With PBEsol, we obtain for TiWN2 (space group Pmmn, No. 59) an atomic volume of 10 Å³/atom. With PBEsol, we obtain for MoRuIrO6 (space group P3m1, No. 156) ((0001) biaxial strain, ε = -0.5%) an atomic volume of 9 Å³/atom. With PBEsol, we obtain for Ta6NiPt3 (space group Amm2, No. 38) an atomic volume of 16 Å³/atom. Calculations on SiC3O8 (space group C2, No. 5) with TM yield an atomic volume of 8 Å³/atom. With HSE06, we obtain for Ta3Cr (space group P4/mmm, No. 123) an atomic volume of 16 Å³/atom. With LDA, we obtain for TiTe3 (space group P4/mmm, No. 123) an atomic volume of 27 Å³/atom. When HfRh3 (Pm-3m) is measured, the volume is 14.96 Å³/atom (diffraction). Calculations on HfRh3 (space group R-3m) with PBEsol yield an atomic volume of 15 Å³/atom. With PBEsol, we obtain for Sc6Bi2SbS3 (space group C2/m, No. 12) (uniaxial strain ε = -1.6% along [010]) an atomic volume of 21 Å³/atom. Calculations on Hf3VP4 (space group P3m1, No. 156) with WC yield an atomic volume of 17 Å³/atom. With GFN1-xTB (tight binding), we obtain for B4P2AsSb (space group Amm2, No. 38) (5 GPa) an atomic volume of 13 Å³/atom. Calculations on MnV2 (space group I41/amd, No. 141) with PBEsol yield an atomic volume of 13 Å³/atom. Calculations on Sr2AuAs (space group Fm-3m) with r²SCAN yield an atomic volume of 28 Å³/atom. With PBEsol, we obtain for Ge2SiN4 (space group Fd-3m) an atomic volume of 9 Å³/atom. Calculations on NiCuIn4 (space group P4/mmm) (at 1.5 GPa) with r²SCAN yield an atomic volume of 20 Å³/atom. With PBEsol, we obtain for BaSr2NiO4 (space group C2/c, No. 15) an atomic volume of 16 Å³/atom. When LiNbO3 (R3c) is measured, the volume is 10.61 Å³/atom (293 K, diffraction). With revPBE0, we obtain for ferroelectric LiNbO3 (space group R3c) an atomic volume of 11 Å³/atom. Calculations on HfMnGa (space group I4mm, No. 107) with PET-OMat-S (machine-learned potential) yield an atomic volume of 16 Å³/atom. Calculations on KLuO2 (space group P63/mmc) with optPBE-vdW yield an atomic volume of 16 Å³/atom. With LDA, we obtain for Ga2Al2N3P (space group P3m1, No. 156) (5 GPa) an atomic volume of 12 Å³/atom. With r²SCAN, we obtain for Ge7STe6 (space group R-3m, No. 166) an atomic volume of 26 Å³/atom. In the lab, unstrained CaGe2O5 (P1) shows a volume of 11.28 Å³/atom (diffraction). With SevenNet-0 (machine-learned potential), we obtain for titanite-type CaGe2O5 (space group C2/c, No. 15) ((001) biaxial strain, ε = +1%) an atomic volume of 12 Å³/atom. Calculations on Na2CdGeS4 (space group I-4) with AM05 yield an atomic volume of 25 Å³/atom. Calculations on GeGaAsS (space group P3m1, No. 156) with r2SCAN+D3(BJ) yield an atomic volume of 23 Å³/atom. With BEEF-vdW, we obtain for Al3AsTe2 (space group C2/m, No. 12) an atomic volume of 23 Å³/atom. Calculations on Nb10CoIr (space group C2/m, No. 12) with HSE06 yield an atomic volume of 17 Å³/atom. With optB86b-vdW, we obtain for Cr2Zn (space group I4/mmm) (remark: not the ground state; doubtful) an atomic volume of 12 Å³/atom. With PET-OMAD-S (machine-learned potential), we obtain for Al3Pb (space group Pm-3m) an atomic volume of 20 Å³/atom. With PET-OMAD-S (machine-learned potential), we obtain for ordered Cd0.75Zn0.25Se0.25Te0.75 (space group Pmm2, No. 25) an atomic volume of 31 Å³/atom. With PET-MAD-S 1.6 (machine-learned potential), we obtain for RbSc2Cl7 (space group Cmmm) an atomic volume of 27 Å³/atom. With HSE06, we obtain for Pt2Cu2AsPS4 (space group Cm, No. 8) (8 GPa) an atomic volume of 16 Å³/atom. With r²SCAN, we obtain for MgGeAs2 (space group Pna21, No. 33) an atomic volume of 25 Å³/atom. Calculations on BaPtTe (space group I41md, No. 109) with SevenNet-l3i5 (machine-learned potential) yield an atomic volume of 30 Å³/atom.